Calculated properties

PtNiSi2(1 0 0) surface (space group Pmn21), film thickness 5.2 Å; r2SCAN; WF 4.76 eV
B2AsSb(11-20) surface (space group R3m), film thickness 5.4 Å; PBE; WF 5.16 eV
PdAu(11-20) surface (space group P-6m2), film thickness 8.4 Å; optB88-vdW; WF 5.42 eV
Ti2OS2(11-20) surface (space group P-6m2), film thickness 6.7 Å; PBE; WF 4.03 eV
ZrRuN2(11-20) surface (space group R-3m), film thickness 5.0 Å; PBEsol; WF 3.92 eV
Zr, slab model of the (0001) surface, about 13 Å thick, with scandium in place of the outermost zirconium; BLYP; WF 3.40 eV
rhombohedral Bi (space group R-3m), (10-11) surface, 18.9 Å film; optB86b-vdW; WF 4.45 eV [experiment: Bi (R-3m): work function = 4.17 eV (contact potential)]
η2-AlCu (space group C2/m), (100) surface, 6.0 Å film; PBE; WF 4.28 eV
MgI2, Cu dopant on a Mg site (CuMg) in a sheet, 1 out of 12; PBEsol; WF 5.80 eV
TiVO4(1 0 0) surface (space group I-4m2), film thickness 3.8 Å; PBE; WF 4.76 eV
PdSe2(1 1 1) surface (space group Pa-3), film thickness 10.9 Å; PBEsol; WF 5.46 eV [experiment: PdSe2 (puckered pentagonal layered, Pbca): work function = 4.88 eV (film, 20 layers, Kelvin probe force microscopy)]
NbW2Mo3(0 1 0) surface (space group Amm2), film thickness 4.5 Å; PBEsol; WF 4.31 eV
Mo2Re(1 0 0) surface (space group Fmmm), film thickness 6.2 Å; vdW-DF-cx; WF 3.66 eV
alpha-Mg(0001) surface, film thickness 15.5 Å; PBE+D3(BJ); WF 3.72 eV [experiment: work function = 3.84 eV (hcp, (0001) face)]
B27-TiB(0 0 1) surface, film thickness 4.5 Å; PBE; WF 3.86 eV
ScB2, slab model of the (11-20) surface, about 8 Å thick, with yttrium in place of the outermost scandium; PBEsol; WF 2.89 eV
Ag3Sb(1 0 0) surface (space group Pmmn), film thickness 4.9 Å; PBEsol+D3; WF 4.43 eV
C (space group Fmmm), atomically thin sheet, number of layers: 2; vdW-DF2; WF 4.66 eV [experiment: C (graphene, P63/mmc): work function = 4.6 eV (monolayer)]
D023-ZrGa3(1 0 0) surface, film thickness 10.0 Å; r2SCAN; WF 4.10 eV
Fe3NiB2(1 1 0) surface (space group Fmm2), film thickness 5.4 Å; PBEsol; WF 4.50 eV
CoSi2, slab model of the (110) surface, about 9 Å thick, with molybdenum in place of the outermost silicon; optB88-vdW; WF 5.29 eV
ZrSeTe (space group P3m1), sheet, 1 layer; optB86b-vdW; WF 5.03 eV
SrCu2Sb2 (space group P4/nmm), (100) surface, 11.5 Å film; vdW-DF; WF 3.86 eV
beta-brass (CuZn) (space group Pm-3m), (1 1 0) surface plane, film thickness 8.4 Å; LDA; WF 4.85 eV